Simulation summary

Task: estimate the DFT-PBE result for orthorhombic Ga$_{3}$PAs$_{2}$ [Imm2, no. 44].
Answer: calculated lowest direct band-gap energy E$_{dir}$ 0.539 eV

Task: estimate the MS2 result for trigonal InGaP$_{2}$ [P3m1, no. 156].
Answer: atomic volume 23.1 Å³/atom

Q: What does DFT-PBE give for In2NP [R3m]?
A: The ρ is 5.428 g/cc, the average distance from each atom to its closest neighbor is 2.296 Å, the cell length a is 3.878 Å, the length of lattice vector c is 19.35 Å and the mean radius of the first coordination shell around the indium site is 2.344 Å.

Q: What does PBE+U give for tetragonal GdNi$_{9}$Ge$_{4}$ [I4/mcm, no. 140]?
A: The largest local spin magnetic moment μ$_{spin}$ is 6.910 Bohr magnetons.

Task: estimate the rev-vdW-DF2 result for cubic RbMoIn$_{2}$F$_{6}$ [Fm$\bar{3}$m, no. 225].
Answer: net magnetization 0.30 Bohr magnetons per atom

Q: What does mBJ give for Pb2SnTiO6 [P4/mmm] (remark: doubtful)?
A: The CBM effective mass is 0.95 m_e.

Q: What does DFT-PBE give for trigonal In$_{2}$Al$_{4}$N$_{5}$P [P3m1, no. 156] (-1% biaxial strain parallel to (0001))?
A: The density of states within about 0.4 eV of the Fermi energy is 0.049 states/eV per atom.

Q: What does rigid-ion Morse (force field) give for alpha-PbO2-type SnO2 [Pbcn]?
A: The atomic volume is 11.8 Å³/atom.
When SnO2 (P42/mnm) is measured, the volume is 11.92 Å³/atom (diffraction).

Q: What does GFN1-xTB (tight binding) give for rhombohedral SnSi$_{6}$C$_{7}$ [R3m, no. 160] (-2% biaxial strain parallel to (0001))?
A: The directional harmonic mean hole mass ⟨1/m$_{h}$*⟩⁻¹ is 1.291 m_e.

Q: What does DFT-PBE give for trigonal Au$_{2}$ScGaS$_{4}$ [P$\bar{3}$m1, no. 164]?
A: The ρ is 6.005 g/cc, the average distance from each atom to its closest neighbor is 2.357 Å, the cell length a is 3.740 Å, the length of lattice vector c is 14.53 Å and the mean bond length between the S site and its 4 nearest neighbours is 2.479 Å.

Task: estimate the DFT-r2SCAN result for GaAl5P3As3 [P3m1].
Answer: E$_{f}$ -0.65 eV per atom

Q: What does DFT-r2SCAN give for a sheet of KBiCl4?
A: The ionization energy is 7.66 eV.

Task: estimate the SevenNet-0 (machine-learned potential) result for Al6N5P [Cm].
Answer: atomic volume 12.0 Å³/atom

Task: estimate the HSE06@PBE result for tetragonal YIn$_{4}$N$_{5}$ [I4/m, no. 87] (+1.5% biaxial strain parallel to (001)).
Answer: calculated band gap E$_{g}$ 1.06 eV

Task: estimate the DFT-PBEsol result for Nb3W3Zn4 [Amm2] (-3.6% biaxial strain in the (010) plane).
Answer: density of states within about 0.2 eV of the Fermi energy 0.427 states/eV per atom

Task: estimate the optB88-vdW result for monoclinic HfPtS$_{4}$ [P2/m, no. 10].
Answer: directional harmonic mean hole mass ⟨1/m$_{h}$*⟩⁻¹ 0.583 m_e